Ca3La8Ni8 intermetallic (space group #166) by r2SCAN => cell volume per atom 31.2 A^3/atom
OH2SeCl2 (space group P-1) by r²SCAN+D4 => cell volume per atom 17.9 A^3/atom
iron scandium fluoride (Fe2Sc2F13) (space group #81) by r2SCAN => cell volume per atom 14.2 A^3/atom
lithium strontium silver nitride (LiSr2AgN2) (space group #136) by r2SCAN => cell volume per atom 18.7 A^3/atom
Gd2Be2O5 (space group C2/c) by r2SCAN => cell volume per atom 10.5 A^3/atom
TiO2-B by r2SCAN => cell volume per atom 12.0 A^3/atom; vs measured: TiO2 (P42/mnm): volume 10.41 Å³/atom (diffraction)
AlSiO6P (space group #23) by PBE => cell volume per atom 19.5 A^3/atom
scandium nickel silicide (Sc6NiSi3) (space group #38) by PBE => cell volume per atom 19.1 A^3/atom
Au2Tl2P2Se6 (space group #12) by r²SCAN+rVV10 => cell volume per atom 26.0 A^3/atom; vs measured: volume 25.81 Å³/atom (175 K, diffraction)
Li4Ag2In (space group C2/m) by r²SCAN+rVV10 => cell volume per atom 16.4 A^3/atom
cesium rubidium nickel arsenide (CsRbNiAs2) (space group #63) by r2SCAN => cell volume per atom 30.2 A^3/atom
Bi2ZnTiO6 (space group Pmm2) by HSE06+D3 => cell volume per atom 13.2 A^3/atom
EuOCl (space group #166) by r²SCAN+rVV10 => cell volume per atom 20.1 A^3/atom; vs measured: EuOCl (P4/nmm): volume 17.54 Å³/atom (diffraction)
strontium lead tantalum oxide (Sr3Pb2Ta4O15) (space group #165) by HSE06 => cell volume per atom 13.4 A^3/atom
Sb2Se2S (space group Pnma) by HSEsol => cell volume per atom 26.7 A^3/atom
CaNiGe (space group Pnma), no spin by r2SCAN => cell volume per atom 17.8 A^3/atom
ordered Hf0.5Zr0.5As2 (space group #11) by r2SCAN => cell volume per atom 19.0 A^3/atom
CoO(OH) (space group Pca21) by r2SCAN => cell volume per atom 6.8 A^3/atom; vs measured: CoO(OH) (P63/mmc): volume 7.77 Å³/atom (diffraction)
V5Ga4 intermetallic (space group #193) by PBE => cell volume per atom 14.1 A^3/atom
sodium hafnium bismuth oxide (Na2Hf2Bi2O) (space group #139) by r2SCAN => cell volume per atom 23.4 A^3/atom
gadolinium lutetium cobalt sulfide (Gd2LuCoS6) (space group #14) by r2SCAN => cell volume per atom 20.2 A^3/atom
MgCN2 (space group I-4m2) by r²SCANh => cell volume per atom 13.9 A^3/atom
monoclinic AgO by PBE => cell volume per atom 14.4 A^3/atom; vs measured: volume 13.33 Å³/atom (diffraction)
potassium manganese oxide (KMn3O6) (space group #8) by r²SCAN+U => cell volume per atom 14.1 A^3/atom